Simulation summary

With PBEsol, we obtain for hexagonal Zr$_2$N$_2$Te (P6$_3$/mmc, #194) (at 10 GPa) (remark: without LO-TO splitting) an ω$_{max}$(Γ) of 601 1/cm.
When NiS (R3m) is measured, the highest zone-centre phonon is 370 cm⁻¹ (Raman). With rVV10, we obtain for rhombohedral nickel(II) sulfide (R-3m, #166) (remark: without LO-TO splitting) an ω$_{max}$(Γ) of 313 1/cm.
With r2SCAN, we obtain for rhombohedral PbPd$_5$ (R32, #155) (remark: without LO-TO splitting) an ω$_{max}$(Γ) of 186 1/cm.
Calculations on FeGe2 (I4/mcm) (at 9 GPa) with r2SCAN (remark: without LO-TO splitting) yield an ω$_{max}$(Γ) of 357 1/cm.
When unstrained TaS2 (2H, P63/mmc) is measured, the highest zone-centre phonon is 404 cm⁻¹ (single crystal, 300 K, Raman spectroscopy). With r2SCAN+D3(BJ), we obtain for 2H-tantalum disulfide (P6$_3$/mmc, #194) (-1.5% uniaxial strain along [1-100]) (remark: without LO-TO splitting) an ω$_{max}$(Γ) of 408 1/cm.
With PBEsol, we obtain for orthorhombic Ni$_2$Cr (Cmcm, #63) (remark: without LO-TO splitting) an ω$_{max}$(Γ) of 320 1/cm.
With HSE06, we obtain for tetragonal PbSrP (P4/nmm, #129) (at 1.5 GPa) (remark: without LO-TO splitting) an ω$_{max}$(Γ) of 339 1/cm.
In the lab, unstrained SnS2 (P-3m1) shows a highest zone-centre phonon of 339 cm⁻¹ (single crystal, room-temperature far-infrared reflectivity). Calculations on 4H-tin disulfide (+5.4% shear strain between [0001] and [1-100]) with rVV10 (remark: without LO-TO splitting) yield an ω$_{max}$(Γ) of 330 1/cm.
When unstrained NbC (Fm-3m) is measured, the zone-centre TO phonon is 17 THz (zone-centre optical mode, TO and LO not distinguished). With optB88-vdW, we obtain for cubic niobium carbide (+0.75% uniaxial strain along [111]) (remark: without LO-TO splitting) an ω$_{max}$(Γ) of 504 1/cm.
Calculations on monoclinic TiZr$_3$Se$_2$Te$_6$ (P2/m, #10) (+1% biaxial strain in the (001) plane) with rVV10 (remark: without LO-TO splitting) yield an ω$_{max}$(Γ) of 224 1/cm.
With PET-OMat-S (machine-learned potential), we obtain for Sb3GaN2As2 (Cmm2) (on the lattice of In3GaN2As2) (remark: without LO-TO splitting) an ω$_{max}$(Γ) of 569 1/cm.
Calculations on BaI6K2Sn (R3, No. 146) (uniaxial strain ∥ [11-20]: +1.6%, transverse dimensions constant) with PBEsol (remark: without LO-TO splitting) yield an ω$_{max}$(Γ) of 107 1/cm.